First-principles data

Q: What does PBEsol give for ordered Sn₀.₁₂₅Si₀.₈₇₅C in Cm?
A: The cell volume per atom is 11.0 Å³ per atom.

Task: estimate the PET-OMat-S+D3(BJ) (machine-learned potential) result for beta-quartz GeO₂ (at p = 8 GPa).
Answer: cell volume per atom 15.1 Å³ per atom
When GeO2 (P42/mnm) at ambient pressure is measured, the volume is 9.26 Å³/atom (diffraction).

Q: What does MACE-MPA-0 (machine-learned potential) give for HfZrNb₂O₈ in P2/m?
A: The cell volume per atom is 10.9 Å³ per atom.

Q: What does r2SCAN+rVV10 give for ordered GaSe₀.₅S₀.₅ in P6̄m2 (at p = 1 GPa)?
A: The cell volume per atom is 22.4 Å³ per atom.

Q: What does r2SCAN give for ferroelectric LiNbO3 in R3c (started as Cc)?
A: The cell volume per atom is 10.6 Å³ per atom.
In experiments on it, the volume is 10.62 Å³/atom (293 K, diffraction).

Q: What does PET-OMAD-S (machine-learned potential) give for Ga₃Al₂P₄As in R3m?
A: The cell volume per atom is 20.7 Å³ per atom.

Q: What does PBE give for Ni7Ag2Cu19 in P4/mmm?
A: The cell volume per atom is 12.0 Å³ per atom.

Task: estimate the PBEsol result for α-cristobalite SiO₂ (under uniaxial strain of +1% in the [110] direction).
Answer: cell volume per atom 15.1 Å³ per atom
Measurements on unstrained SiO2 (P41212) find a volume of 14.36 Å³/atom (301 K, diffraction).

Task: estimate the CHGNet 0.3.0 (machine-learned potential) result for Hf₃NbO₈ in Amm2.
Answer: cell volume per atom 11.2 Å³ per atom

Q: What does PET-OMAD-S (machine-learned potential) give for AlGaO₃ in Cm?
A: The cell volume per atom is 10.0 Å³ per atom.

Q: What does PET-MAD-S 1.6 (machine-learned potential) give for In2Ga2AlAs5 in R3m?
A: The cell volume per atom is 25.1 Å³ per atom.

Q: What does PET-OMAD-S+D3(BJ) (machine-learned potential) give for 6H-CdI₂ in P3̄m1?
A: The cell volume per atom is 32.3 Å³ per atom.
As measured, CdI2 (P3m1) has a volume of 35.47 Å³/atom (diffraction).